{"formula": "Na3TaS4", "sg": "P-421c", "xc": "r2SCANh", "ΔE_f [eV per atom]": -1.4}
{"formula": "Fe2Be3Ga", "sg": "R-3m", "xc": "r²SCAN", "largest site-resolved magnetic moment [μ_B]": 2.70, "J_s [T]": 0.96, "magnitude of the spin polarization at the Fermi level [%]": 17, "energy of the lowest non-ferromagnetic order relative to the ferromagnetic state [meV per magnetic atom]": 124}
{"formula": "NbCoB", "sg": "Pnma", "xc": "r²SCAN", "remark": "the magnetic order is undecided", "largest site-resolved magnetic moment [μ_B]": 0.33, "J_s [T]": 0.13, "magnitude of the spin polarization at the Fermi level [%]": 12, "energy of the lowest non-ferromagnetic order relative to the ferromagnetic state [meV per magnetic atom]": 1}
{"formula": "La3Cr2N6", "sg": "I4/mmm", "xc": "PBE", "density [g cm⁻³]": 6.76, "energy relative to competing phases [meV per atom]": -74, "cohesive energy [eV per atom]": 5.80, "DOS(E_F) [per eV per atom]": 0.41}
{"formula": "Cs2CrBr4", "sg": "Cmce", "xc": "PBE", "density [g cm⁻³]": 3.94, "energy relative to competing phases [meV per atom]": 32, "cohesive energy [eV per atom]": 2.93}
{"formula": "RaCl2", "sg": "P4/nmm", "xc": "rev-vdW-DF2", "ΔE_f [eV per atom]": -2.7}
{"formula": "La2Co2O3Te2", "sg": "I4/mmm", "xc": "r²SCAN", "density [g cm⁻³]": 6.76}
{"formula": "Be2MnO3", "sg": "Cc", "xc": "r2SCAN+U+rVV10", "net magnetization [μB per atom]": 0.0}
{"formula": "BaMg2As2", "sg": "Pnma", "xc": "r²SCAN", "ΔE_f [eV per atom]": -1.1}
{"formula": "Sr2Mn2ZnP2O2", "sg": "I4/mmm", "xc": "r²SCAN", "ΔE_f [eV per atom]": -1.6}
{"formula": "RbPF6", "sg": "R-3", "xc": "HSE06", "calculated E_g (direct) [eV]": 10.25}
{"formula": "DyOI", "sg": "P4/nmm", "xc": "PBE", "density [g cm⁻³]": 6.29, "energy relative to competing phases [meV per atom]": -112}
{"formula": "Tl3SbSe4", "sg": "I-43m", "xc": "r2SCAN+rVV10", "ΔE_f [eV per atom]": -0.4}
{"formula": "V2O5", "sg": "Fdd2", "xc": "r2SCAN+U", "calculated E_g (direct) [eV]": 3.10, "experiment": "V2O5 (Pmmn): smallest direct gap = 2.3 eV (powder, diffuse reflectance)"}
{"formula": "Cu2GaS2Br", "sg": "I-4m2", "xc": "r2SCAN+rVV10", "ΔE_f [eV per atom]": -0.6}
{"formula": "MgInGaTe4", "sg": "P3m1", "xc": "HSEsol", "net magnetization [μB per atom]": 0.0}
{"formula": "Np2Zr3Si4", "sg": "P63/mcm", "xc": "r²SCAN", "mean atomic volume [Å3/atom]": 19}
{"formula": "Cu2ZnTcO6", "sg": "P-1", "xc": "r²SCAN", "ΔE_f [eV per atom]": -1.2}
{"formula": "Rh5Ga2As", "sg": "Pbam", "xc": "r²SCAN", "density [g cm⁻³]": 10.85, "energy relative to competing phases [meV per atom]": 12, "cohesive energy [eV per atom]": 5.02, "DOS(E_F) [per eV per atom]": 0.67}
{"formula": "RbKPa2Si4O14", "sg": "Amm2", "xc": "r²SCAN", "ΔE_f [eV per atom]": -3.2}
{"formula": "CdFeF4", "sg": "I4/mcm", "case": "start: HSE06", "xc": "spin-polarised G0W0 from HSE06 (with PBE+U's spin-orbit coupling added)", "E_g (HSE06+G0W0+SOC) [eV]": 4.24, "conduction-band-edge exchange splitting ΔE_ex (G₀W₀/HSE06 + SOC) [eV]": 0.00, "energy of the lowest unoccupied d state above the CBM (G0W0 on HSE06, with SOC) [eV]": 1.87}
{"formula": "Cs3Fe4O7(OH)·H2O", "sg": "P1", "xc": "PBE", "mean atomic volume [Å3/atom]": 16}
{"formula": "K2SnBi", "sg": "Pbcm", "xc": "HSE06", "calculated bandgap [eV]": 0.0}
{"formula": "K3Ag2O4", "sg": "C2/m", "xc": "HSE06", "calculated bandgap [eV]": 2.1}
{"formula": "Li2Sr2Ni2N3", "sg": "I4/mmm", "xc": "r²SCAN", "ΔE_f [eV per atom]": -0.6}
{"formula": "OsGa2", "sg": "Fddd", "xc": "PBE", "density [g cm⁻³]": 12.54, "energy relative to competing phases [meV per atom]": 80, "cohesive energy [eV per atom]": 4.70}
{"formula": "La2CuBr", "sg": "R-3m", "xc": "r²SCAN", "mean atomic volume [Å3/atom]": 30}
{"formula": "Ba2PbMnO6", "sg": "Fm-3m", "xc": "PBE", "ΔE_f [eV per atom]": -1.9}
{"formula": "BaBiO2Br", "sg": "P4/mmm", "xc": "HSE06", "calculated bandgap [eV]": 2.0}
{"formula": "K2Mg3SiP4", "sg": "C222", "xc": "GW (G0W0 from HSE06)", "calculated bandgap [eV]": 2.6}
{"formula": "MnOF", "sg": "Cmmm", "xc": "r2SCAN+rVV10", "net magnetization [μB per atom]": 0.0}
{"formula": "Na4TlCl5", "sg": "C2/m", "xc": "r2SCAN+rVV10", "density [g cm⁻³]": 3.31, "energy relative to competing phases [meV per atom]": 33, "cohesive energy [eV per atom]": 3.27}